Formula & Symmetry & Theory & Calculated energy band gap [eV] & experiment \\
\hline
Li2SiF6 (lithium fluorosilicate) & P-31m & r2SCAN0 & 12.91 & - \\
AgBiOS & P4/nmm & HSE06 & 1.39 & band gap = 1.5 eV (tetragonal ZrSiCuAs type, powder, diffuse reflectance UV-Vis) \\
Tl2GeTe5 & P4/mbm & HSE06 & 0.20 & band gap = 0.17 eV (Seebeck curve shape) \\
Li2In2SiTe6 & Cc & r2SCANh & 1.61 & - \\
CsAlTe2 & I4/mcm & HSE06 & 2.78 & - \\
Ba4BiBr5 & P2/m & HSE06 & 2.05 & - \\
Fe4Br2Cl13 & P1 & r2SCAN+rVV10 & 0.00 & - \\
PdGeI6 & R3 & HSE06 & 0.52 & - \\
InGaTe2 & C2/m & r2SCANh & 1.11 & - \\
FeTaV2O8 & Cm & r2SCAN+U & 1.36 & - \\
Rb2AgTaS4 & Fddd & HSE06 & 3.04 & - \\
GeAs (germanium monoarsenide) & Cm & r2SCAN+D4 & 0.00 & GeAs (monoclinic layered, C2/m): band gap = 0.8 eV (single crystal, 77 K, scanning tunnelling spectroscopy) \\